Crystal & Symmetry & Case & Theory & Remark & Formation enthalpy [eV per atom] & measured \\
\hline
tetragonal LaPbAlTiO6 & P4_2/mmc, no. 131 & - & AM05 & doubtful: it includes the strain energy of another functional's geometry & -2.94 & - \\
trigonal In4TeSe2S & P3m1, no. 156 & - & MACE-MPA-0+D3(BJ) (machine-learned potential) & - & -0.45 & - \\
CsLa2CAs & P4mm & - & PET-OMat-S (machine-learned potential) & - & -0.27 & - \\
tetragonal KLaSn2Se6 & P4/mmm, no. 123 & - & DFT (PBEsol) & - & -0.78 & - \\
monoclinic B5N2Sb2As & C2, no. 5 & - & WC & doubtful: it includes the strain energy of another functional's geometry & 0.25 & - \\
tetragonal Pb2ZrNbO6 & P4/mmm, no. 123 & - & DFT (PBEsol) & doubtful: it includes the strain energy of another functional's geometry & -2.42 & - \\
GeS & R3m & - & vdW-DF-C09 & - & -0.55 & GeS (Pnma): formation enthalpy = -69 kJ/mol (298 K) \\
hexagonal LiCo2 & P6_3/mmc, no. 194 & spins ferromagnetic & r2SCAN meta-GGA & doubtful: it includes the strain energy of another functional's geometry & 0.17 & - \\
paraelectric lithium niobate & - & - & WC & - & -2.75 & LiNbO3 (rhombohedral, R3c): formation enthalpy = -1342 kJ/mol (powder, 298 K, oxide melt solution calorimetry with thermochemical cycle) \\
rhombohedral KRbGe2O3 & R-3m, no. 166 & - & MACE-MPA-0 (machine-learned potential) & - & -1.57 & - \\
tetragonal Ru4N3 & I4/mmm, no. 139 & - & DFT (PBEsol) & - & 0.52 & - \\
cubic ordered Sn0.125Si0.875 & P-43m, no. 215 & - & AM05+SOC & doubtful: it includes the strain energy of another functional's geometry & 0.08 & - \\
MoSnS4 & Cmmm & - & r2SCAN meta-GGA & - & -0.37 & - \\
AlIn3N2As2 & Pm & - & DFT (PBEsol) & - & -0.18 & - \\
trigonal ordered Ga0.5Al0.5Bi & P3m1, no. 156 & - & DFT (PBE) & doubtful: it includes the strain energy of another functional's geometry & 0.06 & - \\
orthorhombic Gd3Pd2Si3 & Cmcm, no. 63 & - & PBE+U & - & -0.90 & - \\